Computed values

Ca2CdPSb in Cmc21, +1% uniaxial strain along [100] by PBEsol0 => calculated band gap 1.9 eV
ordered Hg0.5Mg0.5Se in R3m by HSE06@PBE => calculated band gap 1.1 eV
Pt5Si2 in C2/c by r²SCAN => mean distance from the Pt site to its first shell of neighbours 2.598 Å
Li2RuO3 in Immm by SOGGA11 => net moment 0.2 μB per atom
ScCd2Zn in Fm-3m, on the lattice of ScAu2Zn by GGA-PBEsol => density of states within about 0.2 eV of the Fermi level 0.321 states/eV per atom, mean Fermi velocity 7.527 10⁵ m/s, shear modulus (Hill average) 40.05 GPa, Young's modulus (Hill average) 108.4 GPa, elastic constant C11 145.1 GPa, elastic constant C12 112.7 GPa
CF4 phase II by LC-ωPBE => calculated smallest direct gap 17.73 eV
InGeBi in Cm, on the lattice of InGeSb by HSE => calculated band gap 0.0 eV
AuCu2Ag in P4/mmm by r²SCAN => elastic Debye temperature 241.8 K
RuPd3Ni2Si3 in Amm2 by r²SCAN => density of states within about 0.2 eV of the Fermi level 0.461 states/eV per atom, shear modulus (Hill average) 60.52 GPa, Young's modulus (Hill average) 165.1 GPa, Poisson's ratio (Hill average) 0.364, longitudinal speed of sound in a polycrystal 5.656 km/s, transverse speed of sound in a polycrystal 2.617 km/s
BaLa2O2 in I4/mmm by GGA-PBEsol (remark: without LO-TO splitting) => top optical phonon 367 cm⁻¹
ZrTiSnS6 in R3 by rev-vdW-DF2 => volume 22 Å³ per atom
MgNi2Ga in Fm-3m by WC => density of states within about 0.2 eV of the Fermi level 0.598 states/eV per atom, mean Fermi velocity 5.383 10⁵ m/s, elastic constant C11 165.3 GPa, elastic constant C12 134.5 GPa
UBiTe in P4/nmm by rVV10 => net moment 0.9 μB per atom [expt.: saturation moment per atom = 0.7333 μB (single crystal, along c, 2 K, VSM magnetisation against field)]
Rb2K2HgP2 in R-3m by r²SCAN => lowest optical phonon at the zone centre (negative if imaginary) 46.09 cm⁻¹
Cu4ZnSn in C2/m by PET-MAD-S 1.6 (machine-learned potential) (remark: doubtful: it relaxed to a cell whose proportions differ from the given one's by over 8%) => volume 14 Å³ per atom
LaYSbP in R3m by GGA-PBEsol => elastic Debye temperature 288.1 K
Ta2TiO6 in Cm by r²SCAN => energy of formation -3.1 eV per atom
CoCuAl in Imma by MS-PBEl => net moment 0.3 μB per atom
Y2Mn2Ga2B in C2/m, -1% biaxial strain in the (100) plane by SOGGA => calculated band gap 0.0 eV
TiAu2Ga in P4/mmm by PBEsol+SOC => density of states within about 0.2 eV of the Fermi level 0.687 states/eV per atom, largest spin moment on one atom 0.619 μB, largest orbital moment on one atom, in size 0.021 μB
KLuO2 in P63/mmc by r²SCAN => calculated smallest direct gap 4.277 eV
Mg3YTe4 in Cmmm, +2% biaxial strain in the (001) plane by r²SCAN => volume 28 Å³ per atom
Li6UO6 in R-3 by GGA-PBEsol => mean electronic relative permittivity 3.211, long-wavelength refractive index (mean over directions) 1.792, birefringence (extraordinary less ordinary index) -0.067, lowest optical phonon at the zone centre (negative if imaginary) 29.44 cm⁻¹
WMoSSe3 in P21/m, at 1.5 GPa by LDA => calculated band gap 0.7 eV
Ca2Sc2O5 in P4/mmm by MN12-SX => calculated band gap 3.6 eV
IrPdNi4Ge4Si2 in I4mm, +1.6% biaxial strain in the (100) plane by GGA-PBEsol => volume 14 Å³ per atom
K3MgZn2P3O12 in C2 by GGA-PBEsol => calculated band gap 4.3 eV
CuSn6Sb2 in P-62m by SG4 => volume 25 Å³ per atom
Ta2NbSiC4 in P3m1 by PET-OMAD-S (machine-learned potential) => volume 13 Å³ per atom
AgMnTiS4 in Imma, +1.5% biaxial strain in the (001) plane by MACE-MPA-0 (machine-learned potential) => volume 20 Å³ per atom
Nb6GaSn in Pm-3 by HSE => calculated band gap 0.0 eV
LaV2B2 in I4/mmm by r²SCAN => volume 16 Å³ per atom